Computed values

Within optB88-vdW, orthorhombic dicalcium cuprate in Immm, No. 71 (-3% uniaxial strain parallel to [100]) (remark: without LO-TO splitting) is found to have an ω_max(Γ) of 619 cm-1. Measurements on unstrained Ca2CuO3 (Immm) find a highest zone-centre phonon of 670 cm⁻¹ (powder, FTIR transmission).
LaZrB4 in P6/mmm was studied in mBEEF, where its ΔH_f equals -0.65 eV/atom.
NbVCo10 in C2/m was studied in r2SCAN (remark: doubtful), where its density ρ equals 8.915 g/cc, its ⟨d_NN⟩ equals 2.460 angstrom, its lattice parameter along the a axis equals 7.065 angstrom, its unit cell dimension b equals 7.104 angstrom, its unit-cell edge length c equals 5.721 angstrom and its β (conventional cell) equals 107.9 degrees.
Within optB88-vdW, tetragonal ScRhPt₂ in P4/mmm, No. 123 (+2% uniaxial strain parallel to [100]) is found to have a density of states within about 0.2 eV of the Fermi energy of 0.912 states/eV per atom, an avg. Fermi velocity v_F of 3.952 10⁵ m/s, an elastic strain energy of 3.855 meV/atom and a uniaxial stress σ (positive in tension) of 3.917 GPa.
Within PBEsol+DMFT, tetragonal TiCrN₂ in P4/mmm, No. 123 is found to have a highest long-lived on-site d-electron moment in the paramagnetic (PM) phase of 2.466 μ_B and an instantaneous d-shell moment (maximum over sites) of 2.836 μ_B.
KNa2Au3Sb2 in R-3m was studied in HSE06, where its density ρ equals 7.053 g/cc, its ⟨d_NN⟩ equals 2.977 angstrom, its lattice parameter along the a axis equals 5.942 angstrom, its unit-cell edge length c equals 21.24 angstrom and its average bond length from Sb to its 3 closest atoms equals 2.692 angstrom.
MgHgZn2S4 in R3m (+2.4% biaxial strain in the (0001) plane) was studied in HSE06, where its calculated bandgap energy equals 1.92 eV.
Ti2Zr2N3 in C2/m (on the lattice of Ti2V2N3) was studied in HSE06, where its calculated bandgap energy equals 0.00 eV.
Within r2SCAN, orthorhombic AgIn in Cmcm, No. 63 is found to have a cell volume per atom of 21.0 Å^3/atom.
orthorhombic NaYLuF₇ in Amm2, No. 38 was studied in r2SCAN, where its density ρ equals 4.270 g/cc, its ⟨d_NN⟩ equals 2.199 angstrom, its lattice parameter along the a axis equals 4.257 angstrom, its unit cell dimension b equals 6.916 angstrom, its unit-cell edge length c equals 11.09 angstrom and its Na-site bond length averaged over the 10 nearest neighbours equals 2.994 angstrom.
monoclinic MoTiCN in P2/m, No. 10 was studied in PBEsol, where its θ_D from elastic constants equals 793.9 K.
rhombohedral CuInAl₃GaO₈ in R3m, No. 160 (-0.5% isotropic strain within the (0001) plane) was studied in PET-MAD-S 1.6 (machine-learned potential) (remark: without LO-TO splitting), where its ω_max(Γ) equals 772 cm-1.
Within HSE06, cubic Hf₃TaAs in Pm-3m, No. 221 is found to have a calculated bandgap energy of 0.00 eV.
rhombohedral tantalum(IV) selenide in R-3m, No. 166 (+1% isotropic strain within the (0001) plane) was studied in LDA, where its density of states within about 0.2 eV of the Fermi energy equals 0.592 states/eV per atom and its avg. Fermi velocity v_F equals 4.581 10⁵ m/s.
monoclinic Pb₂Cd₂S₃Te in Pm, No. 6 was studied in LDA, where its cell volume per atom equals 28.1 Å^3/atom.
Zn5S2SeTe2 in Cm (+2% biaxial strain in the (001) plane, other dimensions held) was studied in PBEsol, where its calculated lowest direct band-gap energy E_dir equals 0.892 eV.